DFT results

GdPb3 in Pm-3m by r2SCAN meta-GGA → energy cost of the most favourable interchange of two atoms of different species 1.29 eV
Lu3SbO7 in No. 63, (011)-oriented surface by band alignment in G0W0 (on r2SCAN's bands) → ionisation energy of the most stable surface (G₀W₀) 7.68 eV, electron affinity from one-shot GW 2.51 eV
MgZnO2 in No. 156, start: r²SCAN by GW (G₀W₀@r2SCAN) → calculated band-gap energy 4.28 eV [measured: MgZnO2 (alloy, P63mc): band gap 4.5 eV (film)]
Ba3H5I in No. 160 by r2SCAN+rVV10 → mean atomic volume 22.8 Å³ per atom